Calculated properties

At the PET-MAD-S 1.6 (machine-learned potential) level, orthorhombic HfSi in Cmcm, #63 shows an energy relative to the Cmmm structure of -9.20 meV/atom.

According to DFT (r2SCAN), hexagonal AuPt in P-6m2, #187 (+1% [0001] uniaxial strain) has a lattice constant a of 2.795 Å, a lattice constant c of 4.877 Å, a density of 19.73 g/cm³, a mean distance to the nearest neighbour of 2.795 Å, a shortest distance from Au to its first shell of neighbours of 2.795 Å and a longest distance from Au to its first shell of neighbours of 2.924 Å.

At the hybrid DFT (HSE06) level, rhombohedral S8Sn3Ti in R-3m, #166 (+2% [1-100] uniaxial strain) shows a calculated band gap of 1.4 eV.

According to MACE-MPA-0+D3(BJ) (machine-learned potential), tetragonal AuCsI3 ((100) plane strained biaxially by +2.4%) has an energy relative to the unstrained cell of 3.094 meV/atom and a mean in-plane stress, positive in tension of 0.474 GPa.

According to DFT (PBE), Sr2ZrTiO6 in P4/mmm (at 6 GPa) has a change in volume of -3.416 %.

According to AM05, cubic AgNbO3 in Pm-3m, #221 has a volume of 12 Å³/atom. Experiment gives AgNbO3 (Pbcm) a volume of 12.15 Å³/atom (292 K, diffraction).

According to PBE+D3, tetragonal As2In3Sb in I-4m2, #119 has a calculated band gap of 0.0 eV.

According to PBE+D3, tetragonal As2Ga3Sb in I-4m2, #119 has a volume of 25 Å³/atom.

According to DFT (r2SCAN), triclinic AlGaInSb3 in P1, #1 (62% unlike-species pairs, P1 ordering) (remark: doubtful: it includes the strain energy of another functional's geometry) has an energy relative to the Cm order of 0.263 meV/atom.

At the DFT (PBEsol) level, monoclinic CoFe7 in P2/m, #10 ((100) plane strained biaxially by +1.6%) shows a magnetic moment of 2.4 μB/atom.

At the DFT (PBE) level, MgZn3O4 in P3m1 (-0.5% biaxial strain in the (0001) plane) shows a strain normal to the (0001) plane of 0.485 %.

According to r²SCAN+SOC, hexagonal AgC6 in P6/mmm, #191 has a calculated band gap of 0.0 eV.

According to PET-MAD-S 1.6 (machine-learned potential), hexagonal ordered Ta0.5Nb0.5N in P-6m2, #187 ((0001) plane strained biaxially by +3%) has a volume of 11 Å³/atom.

At the DFT (PBEsol) level, cubic AuCl6K2P in Fm-3m, #225 shows a volume of 25 Å³/atom.

According to DFT (r2SCAN), cubic CsORb in F-43m, #216 (-1.5% biaxial strain parallel to (001), zero out-of-plane strain) (remark: doubtful) has a hole mass (harmonic mean over directions) of 2.478 m_e.

At the vdW-DF-cx level, monoclinic ordered Hf0.5Zr0.5Cl4 in P2, #3 (pressure: 8 GPa) shows a volume of 21 Å³/atom.

At the hybrid DFT (HSE06) level, tetragonal Ca2O6TiZr in P4/mmm, #123 shows a calculated smallest direct gap of 4.019 eV.

At the DFT (PBEsol) level, monoclinic Al2InN4Sc in P2/m, #10 shows a calculated smallest direct gap of 1.875 eV.

According to DFT (r2SCAN), MgZnF4 in Cmmm (remark: doubtful) has a hole mass (harmonic mean over directions) of 2.119 m_e.

At the DFT-LDA level, orthorhombic CdSb in Pbca, #61 ((001) plane strained biaxially by -0.75%) shows a longest distance from Cd to its first shell of neighbours of 3.019 Å and a strain normal to the (001) plane of 0.654 %.

At the DFT (PBE) level, rhombohedral CNNbTa in R3m, #160 shows a density of states within about 0.2 eV of the Fermi level of 0.295 states/eV per atom and a mean Fermi velocity of 7.874 10⁵ m/s.

According to CHGNet 0.3.0 (machine-learned potential), trigonal Al3NiPt in P3m1, #156 (pressure: 16 GPa) has a volume of 14 Å³/atom.

According to DFT (PBEsol), tetragonal perovskite BaO3Ti ((100) plane strained biaxially by -1.5%) has a volume of 12 Å³/atom. When unstrained BaO3Ti (P4mm) is measured, the volume is 12.85 Å³/atom (diffraction).

At the DFT (PBE) level, Na2Te in Fm-3m (+1.6% uniaxial strain along [111]) shows a lattice constant a of 7.361 Å, a density of 2.892 g/cm³, a mean distance to the nearest neighbour of 3.178 Å, a shortest distance from Na to its first shell of neighbours of 3.178 Å, a longest distance from Na to its first shell of neighbours of 3.216 Å and a mean transverse strain of -0.380 %. Experiment gives unstrained Na2Te (C1, Fm-3m) a = 7.294 Å. Experiment gives unstrained Na2Te (Fm-3m) a density of 2.9 g/cm³.

At the hybrid DFT (HSE06) level, MgHg2Zn3Se6 in P31m shows a calculated band gap of 1.7 eV.

According to EAM (force field), orthorhombic Ag3Au in Cmmm, #65 has a lowest optical phonon at the zone centre (negative if imaginary) of 61.51 cm⁻¹.

According to DFT (PBEsol), trigonal C5Si4Ta in P3m1, #156 ((0001) plane strained biaxially by -0.75%) has a density of states within about 0.2 eV of the Fermi level of 0.298 states/eV per atom, an energy relative to the unstrained cell of 2.185 meV/atom and a mean in-plane stress, positive in tension of -3.988 GPa.

At the DFT (PBE) level, orthorhombic Al7Co4Ir in Pmmm, #47 shows a longest distance from Co to its first shell of neighbours of 2.741 Å.

According to DFT-LDA, cubic F3Y in Fm-3m, #225 has a calculated smallest direct gap of 6.220 eV.

According to DFT (r2SCAN), rhombohedral Ag2O6SnW in R-3, #148 has a density of 8.464 g/cm³, a mean distance to the nearest neighbour of 2.034 Å, a lattice constant a of 5.517 Å, a lattice constant c of 13.71 Å and a mean distance from the Ag site to its first shell of neighbours of 2.521 Å.

According to r²SCAN+D3(BJ)-ATM, zincblende CdS in F-43m, #216 ((111) plane strained biaxially by +0.75%) has a calculated smallest direct gap of 1.540 eV. As measured, unstrained CdS (sphalerite, F-43m) has a band gap of 2.4 eV.

At the DFT-LDA level, orthorhombic Se2Ti in Pca21, #29 (pressure: 2 GPa) (remark: doubtful: the gap is so narrow that the bands may be crossed or inverted) shows a calculated smallest direct gap of 0.217 eV. When Se2Ti (P-3c1) is measured, the band gap is 0.15 eV (film, 1 layer, 10 K, ARPES).